Calculated properties

Ga₂Al₅As₇ (C2) (+1.5% equibiaxial strain in (100)) was studied in PBE0@PBE, where its computed lowest direct bandgap equals 2.660 eV.
BaPb2As2O8 (P1) (+1% biaxial strain in the (010) plane) was studied in GLLB-SC, where its average electron effective mass equals 0.56 m0.
HfTiNbN₃ (P3m1) was studied in PET-OMAD-S (machine-learned potential), where its bulk modulus K equals 276 GPa.
Sn₃SiO₈ (R3̄) (+0.8% equibiaxial strain in (0001)) was studied in HSE06@PBE, where its computed lowest direct bandgap equals 2.904 eV.
Within PBE, an ultrathin sheet of BiSbS₃ is found to have an a-axis length of 3.987 angstrom, a mean NN distance of 2.755 angstrom, a distance between the outermost atomic planes of 6.579 angstrom, a shortest center-to-vertex distance in the Bi coordination polyhedron of 2.736 angstrom and a distance from bismuth to the furthest atom in its first coordination sphere of 2.990 angstrom.
Ru4Ge3Si (R3) was studied in HSE06@PBE (remark: doubtful: the step to a band edge, which was taken from another method's bands, may not hold here), where its computed energy band gap equals 0.25 eV.
GeSi₃O₈ (P321) (-2% equibiaxial strain in (0001)) was studied in HSE06@PBE, where its computed energy band gap equals 6.48 eV.
Within LDA, Hg2ZnTe3 (Imm2) (-0.75% biaxial strain in the (010) plane) is found to have a lowest optical phonon frequency at Γ (imaginary shown as negative) of 24.67 1/cm.
Within PBE+SOC, a sheet of HgSnS2 (remark: doubtful) is found to have a valence band maximum below the vacuum level of 5.40 eV.
K3InF6 (Fm-3m) was studied in LDA, where its direction-averaged hole mass mh (harmonic mean) equals 2.040 m0.
VBi₂CrO₆ (C2/c) was studied in PBE+U, where its net magnetic moment μ equals 0.50 μB/atom.
Within PBEsol+U, IrMoO₄ (Cmmm) (remark: not the ground state) is found to have an electronic DOS g(EF) of 0.234 states/eV per atom, a degree of spin polarisation around EF of 18.27 % and a largest atomic spin magnetic moment of 1.578 μ_B.
SrPbHf₂O₆ (P4/mmm) was studied in SevenNet-0 (machine-learned potential) (remark: without LO-TO splitting), where its top zone-centre optical mode equals 760 1/cm.
An ultrathin sheet of HfSnS₂Se₂ (at the lattice parameters of HfTiS₂Se₂) was studied in revPBE, where its D(E) averaged from about 0.2 eV below to about 0.2 eV above EF equals 0.170 states/eV per atom.
SnGe₂SiO₈ (P2/m) was studied in PBEsol, where its bulk modulus K equals 232 GPa.
KSnAs (P63mc) was studied in PET-OMat-S (machine-learned potential), where its C44 equals 13.21 GPa, its ν_VRH equals 0.245, its vL (polycrystal) equals 3.290 km s⁻¹, its vt (polycrystal) equals 1.913 km s⁻¹ and its θD^el equals 197.4 K.
Within PBE, scheelite CaWO₄ ((001)-plane biaxial strain: -3%, cell clamped out of plane) is found to have a direction-averaged hole mass mh (harmonic mean) of 2.067 m0 and a mean biaxial stress (tension positive) of -6.885 GPa.
HfSnS₄ (Cmmm) was studied in PBE, where its volume per atom equals 23.4 Å³/atom.
When unstrained BaSe (Fm-3m) is measured, the static permittivity is 10.7. Within PBEsol, rock-salt BaSe (+3.6% uniaxial deformation along [111], cell otherwise fixed) is found to have a static dielectric constant κ of 14.8.
Within PBE+U, Eu₃Au₇B₂ (P6₃/mmc) is found to have a volume per atom of 19.9 Å³/atom.
Within SevenNet-l3i5 (machine-learned potential), MgSnO₂ (P4/nmm) is found to have a volume per atom of 15.7 Å³/atom.
Within WC, SrCaCd₄Sb₄ (P3̄m1) (+1% equibiaxial strain in (0001)) (remark: doubtful: it includes the strain energy of another functional's geometry) is found to have a strain-induced change in total energy of 1.701 meV per atom.
Within PET-OMAD-S (machine-learned potential), heazlewoodite (Ni₃S₂) (-2.4% uniaxial deformation along [112̄0], cell otherwise fixed) is found to have a strain-induced change in total energy of 5.720 meV per atom and an axial stress under uniaxial loading (tensile positive) of -6.176 GPa.
CaNi₂Ag (I4₁/amd) was studied in PBE, where its a-axis length equals 4.100 angstrom and its lattice parameter c equals 34.48 angstrom.